Calculated properties

Sn3Zr5 [P6_3/mcm] / PBE+D3 / unit-cell edge length a: 8.447 Å / lattice parameter c: 5.724 Å [experiment: a = 8.461 Å (Mn5Si3 type)]
chalcopyrite MgSiP2 / optB88-vdW / unit-cell edge length a: 5.725 Å / lattice parameter c: 10.304 Å [experiment: a = 5.718 Å (chalcopyrite, 298 K)]
Ag3Ba4Ge20 [Pm-3n] / r2SCAN0 / unit-cell edge length a: 10.830 Å [experiment: a = 10.847 Å (clathrate type I, 298 K)]
hP12-WB2 [P6_3/mmc] / rev-vdW-DF2 / unit-cell edge length a: 3.010 Å / lattice parameter c: 14.046 Å [experiment: a = 2.983, c = 13.879 Å (hexagonal)]
orthorhombic PdS2 [Pbca] / DFT (r2SCAN) / unit-cell edge length a: 5.480 Å / length of lattice vector b: 5.568 Å / lattice parameter c: 7.890 Å [experiment: a = 5.46, b = 5.541, c = 7.531 Å (diffraction, on the paper's own axes)]
cubic PrH2 / hybrid DFT (HSE06) / unit-cell edge length a: 5.547 Å [experiment: a = 5.515 Å]
chalcopyrite CdGeP2 [I-42d] / DFT (r2SCAN) / unit-cell edge length a: 5.760 Å / lattice parameter c: 10.828 Å [experiment: a = 5.741, c = 10.775 Å]
spinel CuRh2S4 [Fd-3m] / HSEsol / unit-cell edge length a: 9.706 Å [experiment: a = 9.72 Å (spinel)]
α-WB / HSEsol / unit-cell edge length a: 3.107 Å / lattice parameter c: 16.794 Å [experiment: a = 3.115, c = 16.92 Å (α-MoB type, tetragonal)]
Pt3Li2B [P4_332] / r2SCANh / unit-cell edge length a: 6.774 Å [experiment: a = 6.755 Å]
Sn2Na3ClF6 [R-3c] / SCAN / unit-cell edge length a: 5.677 Å / lattice parameter c: 42.677 Å [experiment: a = 5.741, c = 43.503 Å (296 K, X-ray diffraction)]
Ruddlesden-Popper TiSr2O4 / DFT (r2SCAN) / unit-cell edge length a: 3.889 Å / lattice parameter c: 12.586 Å [experiment: a = 3.886, c = 12.597 Å (K2NiF4 type)]
chalcostibite CuSbS2 / vdW-DF-cx / unit-cell edge length a: 6.032 Å / length of lattice vector b: 3.778 Å / lattice parameter c: 14.243 Å [experiment: a = 6.021, b = 3.802, c = 14.501 Å (orthorhombic chalcostibite, powder XRD, on the paper's own axes)]
Sn3NaK3Se8 [P4/nbm] / r2SCAN+rVV10 / unit-cell edge length a: 8.100 Å / lattice parameter c: 13.712 Å
TaCl3 [C2/m] / r2SCAN+D3 / unit-cell edge length a: 6.153 Å / length of lattice vector b: 9.830 Å / lattice parameter c: 6.385 Å / β: 106.51 °
BaCuSeF [P4/nmm] / LAK / unit-cell edge length a: 4.274 Å / lattice parameter c: 9.334 Å [experiment: a = 4.239, c = 9.122 Å]
diopside (CaMgSi2O6) [C2/c] / revPBE+D3 / unit-cell edge length a: 9.772 Å / length of lattice vector b: 8.908 Å / lattice parameter c: 5.263 Å / β: 105.64 ° [experiment: a = 9.747, b = 8.932, c = 5.249 Å (powder XRD, on the paper's own axes)]
MgCs2Ge3Se8 [P2_12_12_1] / DFT (r2SCAN) / unit-cell edge length a: 7.751 Å / length of lattice vector b: 13.201 Å / lattice parameter c: 17.919 Å [experiment: a = 7.663, b = 12.724, c = 17.772 Å (293 K, diffraction, on the paper's own axes)]
Rh2Y [Fd-3m] / PBE+D3 / unit-cell edge length a: 7.466 Å [experiment: a = 7.498 Å (diffraction)]
Tl3AsSe3 [R3m] / DFT-PBE / unit-cell edge length a: 10.249 Å / lattice parameter c: 7.255 Å [experiment: a = 9.8, c = 7.08 Å]
RbCuZrSe3 [Cmcm] / DFT-PBE / unit-cell edge length a: 3.926 Å / length of lattice vector b: 15.601 Å / lattice parameter c: 10.249 Å [experiment: a = 3.895 Å (single crystal, 293 K, single-crystal X-ray diffraction, on the paper's own axes)]
cubic Laves phase Cr2Nb / vdW-DF3-opt2 / unit-cell edge length a: 6.899 Å [experiment: a = 6.95 Å (MgCu2 type)]
InAgCs2Cl6 double perovskite [Fm-3m] / revPBE / unit-cell edge length a: 10.908 Å [experiment: a = 10.481 Å (cubic double perovskite (elpasolite), powder XRD)]
BeTe [F-43m] / DFT-PBEsol / unit-cell edge length a: 5.623 Å [experiment: a = 5.626 Å (sphalerite, 298 K)]